Computed values

| crystal | symmetry | system | theory | atomic volume [Å^3/atom] | experiment |
|---|---|---|---|---|---|
| TlSbTeSe | Cm | - | r2SCAN+rVV10 | 31.5 | - |
| Tm6In2B | Fm-3m | - | DFT-PBEsol | 24.7 | - |
| YRu3B2 | P6/mmm | - | DFT-r2SCAN | 13.1 | volume 13.13 Å³/atom (diffraction) |
| LaCuP | P6_3/mmc | - | DFT (LDA) | 18.9 | - |
| ZrNi4B2 | P42/mnm | - | DFT-r2SCAN | 10.3 | - |
| Er2Rh3Ge | R-3m | - | DFT-r2SCAN | 17.3 | - |
| Cs2Te | Pnma | no spin | DFT-r2SCAN | 53.2 | - |
| CaUMoO6 | P-1 | - | r2SCAN+U | 12.9 | - |
| K5Na7O6 | C2 | - | DFT-r2SCAN | 17.1 | - |
| Cu2B2S3 | Cmcm | - | DFT-r2SCAN | 13.5 | - |
| GeTa3Se6 | P6_3/mcm | - | DFT-r2SCAN | 22.3 | - |
| VNi4Be | P4/nmm | - | DFT-r2SCAN | 10.2 | - |
| FeF3 | Pm-3m | - | DFT-HSE06 | 14.3 | FeF3 (R-3c): volume 12.98 Å³/atom (diffraction) |
| rubidium tetracyanoborate (RbBC4N4) | I4_1/a | - | DFT-r2SCAN | 18.5 | - |
| Ba2Co2O5 | P-1 | - | r2SCAN+U | 14.9 | - |
| CsNbF6 | R-3m | - | DFT-PBE | 20.8 | CsNbF6 (R-3): volume 18.22 Å³/atom (diffraction) |
| CoZrI4Br2 | C2/m | - | r2SCAN+U | 40.8 | - |
| sodium metaborate dihydrate (NaH4BO4) | P2 | - | r2SCAN+rVV10 | 8.3 | NaH4BO4 (P21/c): volume 8.88 Å³/atom (diffraction) |
| KCaBi | P6_3/mmc | - | r2SCAN+rVV10 | 33.1 | - |
| CaBe4O5 | C2 | - | r2SCANh | 9.1 | - |
| KAu2Sb | P4/nmm | - | r2SCAN+rVV10 | 28.1 | - |
| Cs2ThCl6 | Fm-3m | - | DFT-r2SCAN | 35.3 | Cs2ThCl6 (P-3m1): volume 33.68 Å³/atom (diffraction) |
| U3TaN4 | I4/mmm | - | DFT-r2SCAN | 13.4 | - |
| Li2MnO2 | I4/mmm | - | DFT-r2SCAN | 8.6 | Li2MnO2 (P-3m1): volume 9.38 Å³/atom (diffraction) |
| Na2CdO2 | Pbcn | - | DFT-r2SCAN | 14.6 | - |
| KAuTe2 | C2/m | - | rev-vdW-DF2 | 34.1 | - |
| Sr3Bi2Mn2O9 | Imm2 | - | DFT-r2SCAN | 14.7 | - |
| Rb2UHfSe6 | Fm-3m | - | r2SCAN+rVV10 | 30.1 | - |
| platinum dibromide (PtBr2) | C2/c | - | r2SCAN+rVV10 | 27.1 | - |
| ilmenite-type calcium tin oxide | - | - | DFT-r2SCAN | 13.4 | volume 13.29 Å³/atom (diffraction) |
| Hf3Ni3SbAs3 | R3c | - | DFT-r2SCAN | 16.5 | - |
| KBrF6 | F-43m | - | PBE0 | 19.6 | - |